Computed values

[r2SCAN] tetragonal Cu4Si in I4/m: a-axis lattice constant = 5.629 Å, cell length c = 3.647 Å, density = 8.113 g/cm^3, mean nearest-neighbour (NN) spacing = 2.480 Å, avg. distance from Si to its 12 NNs = 2.533 Å [lab value: Cu4Si (phase not stated): density 7.53 g/cm³]
[r2SCAN+D3(BJ)] trigonal Ga2Al2P3As in P3m1, neutral P antisite on the Al site (P_Al) (next to 4 P), vs. pure elements, 32 atoms/cell (remark: doubtful: it includes the strain energy of another functional's geometry): formation energy E_f = 3.23 eV
[r2SCAN] tetragonal CaRhAsF in P4/nmm, neutral As vacancy (V_As), vs. pure elements, 32 atoms/cell: formation energy E_f = 1.76 eV
[PBEsol] tetragonal FeNi14Si in P4/mmm, neutral Si antisite on the Ni site (Si_Ni) (site 3 of 5), calculated in a cell of 32 atoms: density of states N(E) averaged over approximately EF ± 0.4 eV = 1.289 states/eV per atom, spin polarization around the Fermi energy = -32.99 %, total spin moment per cell = 14.49 μB, largest atomic spin magnetic moment = 2.721 μB
[r2SCAN] orthorhombic Lu2SnGeO7 in Imma: strong-absorption edge at α = 10 × 10⁴ cm⁻¹ = 5.310 eV, spectral reflectance at 589 nm = 11.73 %, refractive index n (λ = 589 nm) = 2.042, imaginary refractive index (589 nm) = 0.000, refractive index n (λ = 193 nm) = 2.454, imaginary refractive index (193 nm) = 0.352
[MACE-MPA-0 (machine-learned potential)] hexagonal LiBeAs in P63mc: volume per atom = 13.9 Å^3/atom [lab value: LiBeAs (P4/nmm): volume 14.57 Å³/atom (diffraction)]
[TASK] trigonal YInSn(11-20) slab in P3m1, thickness t = 6.9 Å (remark: doubtful): E_vac − EF = 3.97 eV
[HSE06] LaNiAu2 in Cmcm, (001) surface, 7.5 Å film: E_vac − EF = 4.00 eV